Simulation summary

compound  symmetry  system  theory  remark  result  expt.
HgMg3Te8Zn4  P3m1  -  DD-RSH-CAM  -  computed largest energy gap near the Fermi level 1.869 eV; computed highest occupied to lowest unoccupied eigenvalue gap 1.869 eV  -
GaPSe4  P-42c  Sn_{Ga} defect, 1 out of 4  HSE06+D3(BJ)  -  computed largest energy gap near the Fermi level 0.842 eV; computed highest occupied to lowest unoccupied eigenvalue gap 0.486 eV; total spin moment per cell 1 μ_B; maximum spin magnetic moment on a single atom 0.153 μ_B  -
orthorhombic copper zinc germanium sulfide  -  -  HSE  -  computed largest energy gap near the Fermi level 1.830 eV; computed highest occupied to lowest unoccupied eigenvalue gap 1.830 eV  band gap = 2.25 eV (wurtz-stannite, direct)
Pt3S3Se5Sn  Pm  V_{S}⁰ defect (next to 1 Pt and 2 Sn), 24 atoms/cell  HSE06+D3(BJ)  -  computed largest energy gap near the Fermi level 0.885 eV; computed highest occupied to lowest unoccupied eigenvalue gap 0.885 eV  -
Ga7AlP4As4  R3m  neutral As vacancy (site 1 of 4), 48-atom cell  r²SCANh  doubtful  computed largest energy gap near the Fermi level 0.382 eV; total spin moment per cell 1 μ_B; maximum spin magnetic moment on a single atom 0.130 μ_B  -
CaSn2SrTe4  P2/m  V_{Te}⁰ defect (next to 2 Ca, 3 Sn and 1 Sr), 32 atoms/cell  GGA-PBEsol  -  computed largest energy gap near the Fermi level 0.762 eV; computed highest occupied to lowest unoccupied eigenvalue gap 0.762 eV  -
AgBa3S6U  R-3c  -  HSE  doubtful: the k-points may have missed a band edge, or a crossing of bands  computed largest energy gap near the Fermi level 2.922 eV; computed highest occupied to lowest unoccupied eigenvalue gap 2.922 eV  -
AgInTe2  I-42d  S substituting for Te, 1 in 16  r²SCAN  -  computed largest energy gap near the Fermi level 0.554 eV; computed highest occupied to lowest unoccupied eigenvalue gap 0.554 eV  undoped AgInTe2 (I-42d): band gap = 0.96 eV
ZnS (zinc sulfide)  Cm  -  TASK  -  computed largest energy gap near the Fermi level 4.041 eV; computed highest occupied to lowest unoccupied eigenvalue gap 4.041 eV  ZnS (zincblende, F-43m): band gap = 3.66 eV (300 K)
Pb7Se4Te3  Cm  Se_{Pb}⁰ defect (site 2 of 7), 42 atoms/cell  HSE  -  computed largest energy gap near the Fermi level 0.500 eV; computed highest occupied to lowest unoccupied eigenvalue gap 0.500 eV; total spin moment per cell 2 μ_B; maximum spin magnetic moment on a single atom 0.634 μ_B  -
MgAl2O4 (magnesium aluminate)  Cmcm  Ag_{Al} defect, 1 out of 12  mBJ  -  computed largest energy gap near the Fermi level 4.754 eV; computed highest occupied to lowest unoccupied eigenvalue gap 0.761 eV  -
skippenite (Bi2Se2Te)  R-3m  Ca_{Bi} defect, 1 out of 14  rVV10  -  computed largest energy gap near the Fermi level 0.722 eV; computed highest occupied to lowest unoccupied eigenvalue gap 0.000 eV  undoped Bi2Se2Te (alloy, R-3m): band gap = 0.25 eV (ARPES at 10-80 K)
NbBr2I2  Immm  -  evGW0@r²SCAN  -  computed largest energy gap near the Fermi level 1.881 eV; computed highest occupied to lowest unoccupied eigenvalue gap 1.881 eV  -
ZrS3 (zirconium trisulfide)  P2_1/m  Rh_{Zr} defect, 1 out of 8  HSE  -  computed largest energy gap near the Fermi level 1.234 eV; computed highest occupied to lowest unoccupied eigenvalue gap 0.151 eV; total spin moment per cell 1 μ_B; maximum spin magnetic moment on a single atom 0.113 μ_B  undoped ZrS3 (ZrSe3 type, P21/m): optical gap = 2.2 eV (optical absorption)
Bi2OS2  Ibam  As_{Bi} defect, 1 out of 12  DD-PBE0  -  computed largest energy gap near the Fermi level 2.168 eV; computed highest occupied to lowest unoccupied eigenvalue gap 2.168 eV  undoped Bi2OS2 (tetragonal layered, CeOBiS2 type, P4/nmm): band gap = 0.99 eV (powder, diffuse reflectance)
AsCa3P2  P-62m  N_{i}⁰ defect, 36 atoms/cell  HSE  doubtful  computed largest energy gap near the Fermi level 0.574 eV  -
La2MoO12Te3  Pnma  Bi_{Te} defect (6-fold site), 1 out of 12  HSE  -  computed largest energy gap near the Fermi level 3.175 eV; computed highest occupied to lowest unoccupied eigenvalue gap 1.452 eV; total spin moment per cell 1 μ_B; maximum spin magnetic moment on a single atom 0.360 μ_B  -
KAgCO3 (potassium silver carbonate)  Ibca  -  HSE  -  computed largest energy gap near the Fermi level 3.830 eV; computed highest occupied to lowest unoccupied eigenvalue gap 3.830 eV  -
Ag3C6CdKN6  P312  V_{C}⁰ defect, 34 atoms/cell  GGA-PBEsol  doubtful: it relaxed to a cell whose proportions differ from the given one's by over 8%  computed largest energy gap near the Fermi level 1.125 eV; computed highest occupied to lowest unoccupied eigenvalue gap 1.125 eV  -
CuInS3Sr  Cmcm  -  HSE  -  computed largest energy gap near the Fermi level 1.602 eV; computed highest occupied to lowest unoccupied eigenvalue gap 1.602 eV  -
Nb2O5  P-1  -  HISS  -  computed largest energy gap near the Fermi level 4.453 eV; computed highest occupied to lowest unoccupied eigenvalue gap 4.453 eV  Nb2O5 (phase not stated): band gap = 3.4 eV (n-type)
Al19Ga3In2Sb24  P3  pair in the far arrangement  HISS  -  computed largest energy gap near the Fermi level 1.371 eV; computed highest occupied to lowest unoccupied eigenvalue gap 1.371 eV  -
Ba4LiO12Sb3  Im-3m  -  HISS  -  computed largest energy gap near the Fermi level 4.442 eV; computed highest occupied to lowest unoccupied eigenvalue gap 4.442 eV  -
CdSeTe2Zn2  Cm  P_{Te} defect (next to 2 Cd and 2 Zn), 1 out of 12  r²SCAN  -  computed largest energy gap near the Fermi level 1.215 eV; computed highest occupied to lowest unoccupied eigenvalue gap 0.000 eV  -